We ran r2SCAN meta-GGA on Co4CuAl3 (P4mm, #99) and found that its magnetic moment per atom is 0.7 μB/atom. Measurements on unstrained FePt3 (phase not stated) find an ordered moment of 3.3 μB (for Fe). When FePt3 (I4/mmm, #139) (under biaxial strain of +0.75% in the (001) plane) is calculated with r2SCAN+rVV10, the DOS within ~0.2 eV of EF is 0.821 states/eV per atom, the average Fermi velocity is 3.269 10⁵ m/s, the spin polarization near EF is -18.46 %, the largest single-site spin moment (m_max) is 3.478 Bohr magnetons, the orbital magnetic moment of the most magnetic element is 0.089 Bohr magnetons and the E(ε) − E(0) is 1.486 meV atom⁻¹. When Ca8InN4 (R-3m, #166) is calculated with PET-OMat-S (machine-learned potential), the cell volume per atom is 27 Å^3/atom. We ran HSE06 hybrid DFT on Cs3SO4H (P-43m, #215) (+2% axial strain along [111] at fixed cross-section) and found that its calculated Eg^dir is 4.089 eV, its mh* (harmonic average over directions) is 0.584 m0, its E(ε) − E(0) is 0.621 meV atom⁻¹ and its σ (uniaxial, tension positive) is 0.603 GPa. Experimentally, MnB2 (P6/mmm) has an ordered moment of 2.6 μB (for Mn, by neutron diffraction). When manganese diboride (P6/mmm, #191) is calculated with mTASK, the DOS within ~0.4 eV of EF is 0.087 states/eV per atom and the largest single-site spin moment (m_max) is 3.283 Bohr magnetons. We ran MS1 on Ba2HfGeO6 (P4/mmm) and found that its formation energy from the elements is -2.9 eV atom⁻¹. We ran DFT-LDA on YRu3B2 (P6/mmm) and found that its DOS within ~0.2 eV of EF is 0.576 states/eV per atom. We ran SevenNet-0 (machine-learned potential) on La4SiSbS2 (Imma, #74) and found that its formation energy from the elements is -1.6 eV atom⁻¹. When Ge5SiC4 (Imm2, #44) (P = 6 GPa) is calculated with GFN1-xTB (tight binding), the DOS within ~0.2 eV of EF is 0.192 states/eV per atom. When Cd2HgZnS4 (Pm) (Pm order with 46% unlike pairs) is calculated with r2SCAN meta-GGA, the calculated band gap is 1.2 eV. We ran DFT-LDA on MgPb3S4 (C2/m) (+2% biaxial strain in the (001) plane) and found that its calculated band gap is 0.8 eV. We ran PET-MAD-S 1.6 (machine-learned potential) on Zn4SSePo2 (I-42m, #121) (uniaxially strained by +1% along [110]) and found that its cell volume per atom is 26 Å^3/atom.